{"formula": "ordered ZnS₀.₂₅Se₀.₇₅", "sg": "No. 9", "xc": "PBE+D3(BJ)", "remark": "doubtful: it includes the strain energy of another functional's geometry", "heat of formation [eV atom⁻¹]": -0.71}
{"formula": "ordered PtGe₀.₂₅Si₀.₇₅", "sg": "No. 26", "case": "+1% uniaxial strain along [010]", "xc": "PET-OMAD-S (machine-learned potential)", "E_strained − E_unstrained [meV/atom]": 0.753, "uniaxial stress (tension positive) [GPa]": 1.636}
{"formula": "Cu₂GaInO₄", "sg": "No. 12", "case": "-2% uniaxial strain along [001]", "xc": "DFT-PBEsol", "m_e* [mₑ]": 0.45}
{"formula": "ordered BaS₀.₅Te₀.₅", "sg": "No. 166", "xc": "HSE06@PBE", "calculated band gap E_g [eV]": 2.30}
{"formula": "ordered CdS₀.₅Se₀.₅", "sg": "No. 187", "case": "+2.4% biaxial strain in the (0001) plane", "xc": "SevenNet-0 (machine-learned potential)", "volume per atom [A^3/atom]": 23.2}
{"formula": "AgCuNi₄Sn₂", "sg": "No. 123", "case": "+0.5% uniaxial strain along [100]", "xc": "PET-OMat-S (machine-learned potential)", "volume per atom [A^3/atom]": 14.0}
{"formula": "Y2ScGaN4", "sg": "P2/m", "xc": "PET-OMAD-S+D3(BJ) (machine-learned potential)", "minimum optical phonon frequency ω_min at the Γ point (imaginary modes negative) [cm^-1]": -57.26}
{"formula": "WSe₂ (tungsten diselenide)", "case": "2D sheet", "xc": "DFT-PBEsol", "a [Å]": 3.271, "average nearest-neighbour interatomic distance [Å]": 2.524, "thickness between the outermost atoms [Å]": 3.348}
{"formula": "ScAlO₃ (scandium aluminate)", "sg": "No. 161", "xc": "GW (G₀W₀@PBEsol)", "calculated band gap E_g [eV]": 7.33}
{"formula": "SeSnTeZn", "sg": "No. 6", "xc": "PET-OMat-S (machine-learned potential)", "heat of formation [eV atom⁻¹]": -0.35}
{"formula": "rhombohedral perovskite potassium niobate", "case": "at 4 GPa", "expt.": "KNbO3 (Amm2) at ambient pressure: static permittivity = 700 (293 K, approximate value)", "xc": "DFT-PBEsol", "total (electronic + ionic) dielectric constant": 67.1}
{"formula": "CoNiSi₃Ti", "sg": "No. 160", "case": "+2% biaxial strain in the (0001) plane", "xc": "DFT-PBE", "average DOS within approximately ±0.2 eV of the Fermi level [states/eV per atom]": 0.469, "E_strained − E_unstrained [meV/atom]": 8.232, "mean biaxial stress (tension positive) [GPa]": 4.876}
{"formula": "Pt₆Si₂Sn", "sg": "No. 189", "xc": "PET-OMAD-S (machine-learned potential)", "heat of formation [eV atom⁻¹]": -0.50}
{"formula": "HfIr₄Si₄Ti₂Zr", "sg": "No. 6", "xc": "PET-MAD-S 1.6 (machine-learned potential)", "volume per atom [A^3/atom]": 15.2}
{"formula": "half-Heusler lithium zinc phosphide", "expt.": "volume = 16.08 Å³/atom (diffraction)", "xc": "PBEsol+D3", "volume per atom [A^3/atom]": 14.9}
{"formula": "MoSSe", "sg": "No. 187", "xc": "PBE+D3(BJ)", "a [Å]": 3.210, "lattice parameter c [Å]": 12.39, "crystallographic density D_x [g cm⁻³]": 6.217, "average nearest-neighbour interatomic distance [Å]": 2.464}